Computed values

formula  space group  case  method  remark  result  expt.
CdZnSSe(010) surface  Pmc2$_1$  14.1 Å film  PBEsol  -  calculated direct band gap 1.377 eV  Cd0.5Zn0.5S0.5Se0.5 (wurtzite, P63mc): band gap = 2.45 eV (film, 300 K, optical transmission)
TiSiO$_4$ (titanium orthosilicate)  Cmmm  (100) slab, 12.6 Å film  HSE06  -  calculated direct band gap 2.873 eV  -
Mn$_3$IrN  R$\bar{3}$m  -  PBE  not the ground state  calculated E$_{gap}$ 0.0 eV  -
YNbSi$_4$  C2  Sc on the Nb site, 1 in 5  PBEsol  -  a-axis lattice constant 3.652 Å; b lattice parameter 15.29 Å; c-axis lattice parameter 3.645 Å; avg. dopant–NN distance (10 neighbors) 2.748 Å; ΔV/V (per-atom volumes) 1.109 %  -
HfSnO$_4$(100) surface  C2/m  10.5 Å film  PBE  -  ionization potential 6.0 eV  -
rock-salt PbSe  Fm-3m  (001) surface, 6.2 Å film  PBE  -  ionization potential 4.5 eV  -
NbMoS$_4$  Cm  atomically thin sheet, 1 layer  PBE+D3(BJ)  -  E$_{form}$ -1.0 eV per atom  -
YSi$_2$NbO$_8$  I$\bar{4}$  B on the Si site (site 2 of 2), 1 in 4  PBE  -  net spin magnetisation per cell 1 μB; highest spin magnetic moment among all atomic sites 0.133 μB  -
SnGeBi$_2$Te$_5$  P1  -  HSE06@PBE  -  calculated E$_{gap}$ 0.4 eV  -
Hf6Al2CN  C2/m  (110) surface, 9.5 Å film  PET-MAD-S 1.6 (machine-learned potential)  -  surface energy per unit area 2.3 J/m2  -
Ru2GeSi  P21  (001) surface, 9.7 Å film  HSE06  -  electron affinity 4.5 eV  -
beta-Sn3N4  P63/m  Ga substituting for Sn, 1 in 12  PBEsol  doubtful  net spin magnetisation per cell 0.099 μB; highest spin magnetic moment among all atomic sites 0.014 μB  -
ordered GaTe$_{0.5}$Se$_{0.5}$  P6$_3$mc  neutral missing Te atom, 32-atom cell, from the pure elements  LDA  doubtful: it includes the strain energy of another functional's geometry  energy of formation 2.4 eV  -
GaAlPAs(11$\bar{2}$0) surface  P3m1  7.9 Å film  r2SCAN  -  ionization potential 5.7 eV  -
Si$_3$CGe$_2$(100) surface  Imm2  5.5 Å film  LDA  doubtful: it includes the strain energy of another functional's geometry  surface energy per unit area 1.4 J/m2  -
K$_2$S$_3$ (dipotassium trisulfide)  Cmc2$_1$  (100) slab, 7.1 Å film  revPBE  -  electron affinity 2.7 eV  -
matlockite-type BaFI  P4/nmm  -  PBE  -  calculated E$_{gap}$ 3.9 eV  -
Y$_2$O$_3$ (yttrium sesquioxide)  R$\bar{3}$c  (0001) slab, 10.0 Å film  HSE06@PBE  -  ionization potential 4.8 eV  -
zinc-blende Si$_{0.5}$Ge$_{0.5}$  F$\bar{4}$3m  -  PBE  -  a-axis lattice constant 5.600 Å; volumetric mass density 3.809 g/cm³; ⟨d$_{NN}$⟩ 2.425 Å; d$_{min}$ (non-H atoms only) 2.425 Å  -
ZrSiC$_2$  P6$_3$mc  -  PBEsol  -  a-axis lattice constant 3.284 Å; c-axis lattice parameter 11.23 Å; volumetric mass density 4.538 g/cm³; ⟨d$_{NN}$⟩ 1.970 Å; shortest interatomic contact 1.897 Å  -
TiNbCu$_2$  P2/m  -  PBEsol  -  E$_{form}$ 0.0 eV per atom  -
Cs2MnH3F3  Fmm2, #42  -  PBE  -  volume 21 Å3/atom  -
CdMgSSe  R3m  -  PBE  -  a-axis lattice constant 4.221 Å; c-axis lattice parameter 20.56 Å  -
wurtzite indium monophosphide(11$\bar{2}$0) surface  -  6.3 Å film  r2SCAN  -  calculated E$_{gap}$ 1.6 eV  InP (P63mc): band gap = 1.42 eV (nanostructure, 300 K, photoluminescence)
chalcopyrite silver gallium disulfide  -  Mg on the Ag site, 1 in 8  PBE+D3(BJ)  doubtful: it includes the strain energy of another functional's geometry  ΔE$_{sub}$ -1.1 eV  -
La$_2$Al$_3$Ru  R$\bar{3}$m  -  PBE  -  DOS near E$_F$ (about ±0.4 eV) 0.686 states/eV per atom; excess enthalpy over a mechanical mixture of Fd$\bar{3}$m LaRu$_2$ and Fd$\bar{3}$m LaAl$_2$ -65.92 meV/atom  -
In$_6$As$_5$N  P31m  Ga on the In site (site 2 of 3), 1 in 18  r2SCAN  -  calculated E$_{LUMO}$ − E$_{HOMO}$ 0.000 eV  -
Si2GeSn  P-4m2  Mg substituting for Sn, under +2% of biaxial strain in the (001) plane, 25% Mg  revTPSS  doubtful  net spin magnetisation per cell 0.106 μB; highest spin magnetic moment among all atomic sites 0.008 μB  -
Sc2F3Br3  R3  -  LDA  doubtful: it includes the strain energy of another functional's geometry  E$_{form}$ -3.1 eV per atom  -
VW$_2$Si$_6$(001) surface  Immm  19.0 Å film  MACE-MPA-0 (machine-learned potential)  -  surface energy per unit area 2.5 J/m2  -
W$_3$S$_4$Se$_2$  Cm  Cl on the S site (site 1 of 4), 12.5% Cl  r2SCAN+D3(BJ)-ATM  -  calculated width of the largest electronic gap close to E$_F$ 1.077 eV; calculated E$_{LUMO}$ − E$_{HOMO}$ 0.000 eV  -
La$_2$AuAgAl$_6$  Cmm2  -  PBEsol  -  DOS near E$_F$ (about ±0.4 eV) 0.286 states/eV per atom  -